Computed values

Compound & Space group & Case & measured & Method & Remark & Result \\
\hline
Sr2Ba2IrRhO8 & Amm2 & - & - & SevenNet-0 (machine-learned potential) & - & formation energy per atom -1.95 eV/atom \\
zircon-type hafnium silicate(1 1 0) & - & 9.3 Å film & - & PW91 & - & electron affinity χ 3.43 eV \\
In5GaSe6 & - & sheet & - & DFT-PBEsol & - & formation energy per atom -0.47 eV/atom \\
CsCl-type AuMg(1 1 0) & - & 4.6 Å film & - & DFT-PBEsol & - & electron work function 3.93 eV \\
rock-salt PbSe & Fm-3m & (110) surface, 4.3 Å film & PbSe (Fm-3m): electron affinity = 4.2 eV & HSEsol & - & electron affinity χ 3.12 eV \\
Be2ZnCdSe3Te & #25 & - & - & r2SCAN+D3(BJ) & - & energy of mixing ΔE_mix (reference states: Be2Cd2Se3Te and Be2Zn2Se3Te, both in space group Pmm2) 9.677 meV per atom \\
ZnMnS2 & #156 & Cu_{Mn} center (site 2 of 2), 25% Cu & - & DFT-PBEsol & - & calculated HOMO-LUMO gap 0.000 eV \\
ordered AgBr0.75Cl0.25 & #221 & - & - & DFT-r2SCAN & - & mean clamped-ion dielectric constant 5.042; polarization-averaged long-wavelength refractive index 2.245; Δn (ne − no) 0.000 \\
HfTaC2(11-20) & #166 & 4.8 Å film & - & DFT-PBE & - & electron work function 3.54 eV \\
pyrite-type iridium ditelluride(0 0 1) & - & 9.8 Å film & - & DFT-PBE & - & γ_surf 0.40 J m⁻² \\
3R-molybdenum diselenide & - & isolated sheet, 1 layer & - & DFT-PBE & - & E_vac − E_VBM 5.27 eV \\
NbWS2Te2 & #156 & Bi_{Te} center (next to 3 Nb), 12.5% Bi & - & DFT (LDA) & - & density of states within about 0.4 eV of the Fermi energy 0.405 states/eV per atom \\
K3ClI2 & C2/m & neutral O interstitial, under +2.4% of biaxial strain in the (11-20) plane (on the ordered crystal's own axes), 24-atom cell, from the pure elements & - & DFT-PBEsol & - & ΔEf 0.45 eV \\
MnP & Pnma & (100) surface, 7.7 Å film & - & SevenNet-l3i5 (machine-learned potential) & - & γ_surf 2.34 J m⁻² \\
Na2PdC2 & #164 & Ga_{C} center, under -2% of biaxial strain in the (0001) plane (on the ordered crystal's own axes), 1 in 12 & - & DFT-PBEsol & - & total spin moment ms of the cell 0.999 μ_B; highest spin magnetic moment among all atomic sites 0.253 μ_B \\
Ni2AlAs(0 1 0) & #31 & 10.8 Å film & - & DFT-PBE & - & electronic DOS g(EF) 0.577 states/eV per atom \\
In2GaAs2Sb & #8 & neutral Ga_{Sb} center, 30-atom cell, from the pure elements & - & PET-OMat-S (machine-learned potential) & - & ΔEf 1.29 eV \\
Hg2PBr(11-20) & #160 & 4.3 Å film & - & revPBE & - & calculated band gap Eg 2.39 eV \\
Ta2CSe(11-20) & #187 & 4.8 Å film & - & DFT-PBE & - & average nearest-neighbor distance 2.253 angstrom; film thickness (nucleus to nucleus) 4.050 angstrom; shortest interatomic contact 2.055 angstrom \\
TaS2 (tantalum disulfide) & #166 & isolated sheet, 4 layers & - & LDA+SOC & - & calculated band gap Eg 0.00 eV \\
ZnAg3 & #194 & - & - & DFT-r2SCAN & doubtful & density of states within about 0.4 eV of the Fermi energy 0.337 states/eV per atom \\
TiSiO4 & Cmmm & (100) surface, 6.3 Å film & - & DFT-PBEsol & - & E_vac − E_VBM 7.80 eV \\
PtNiGeSi(1 0 0) & #31 & 3.5 Å film & - & DFT-PBE & - & calculated band gap Eg 0.00 eV \\
Ga5AlSiAs5 & #146 & far pair & - & PBE+D3(BJ) & doubtful: it includes the strain energy of another functional's geometry & pairwise interaction energy ΔE_int (positive = repulsive) 0.033 eV \\
In2GaSb3 & Imm2 & (010) surface, 20.3 Å film & - & PET-MAD-S 1.6 (machine-learned potential) & - & γ_surf 0.48 J m⁻² \\
Ga3AlSb2As2 & #115 & Be_{Al} center, 1 in 4 & - & PBEsol+D3(BJ) & doubtful: it includes the strain energy of another functional's geometry & ΔE_sub 0.64 eV \\
SnGeSb4Se8 & C2/m & sheet, 1 layer & - & PET-MAD-S 1.6 (machine-learned potential) & doubtful: it includes the strain energy of another functional's geometry & cleaving energy 0.08 J m⁻² \\
ordered In0.25Ga0.75Te & #156 & Zn_{Ga} center (site 1 of 3), 1 in 12 & - & PET-OMat-S+D3(BJ) (machine-learned potential) & - & ΔE_sub 0.34 eV \\
PbTiSe3 & #160 & - & - & DFT-PBEsol & - & density of states within about 0.4 eV of the Fermi energy 0.449 states/eV per atom \\
calcite-type iron borate & - & - & ordered moment = 4.7 μB (for Fe, at 77 K) & LDA+U & - & highest spin magnetic moment among all atomic sites 4.175 μ_B \\
InGaAlN3(0 0 1) & #4 & 14.7 Å film & - & PET-OMAD-S+D3(BJ) (machine-learned potential) & - & γ_surf 2.42 J m⁻² \\
InAlPSb & P3m1 & (11-20) surface, 4.3 Å film & - & PBE+D3 & - & electron affinity χ 3.54 eV \\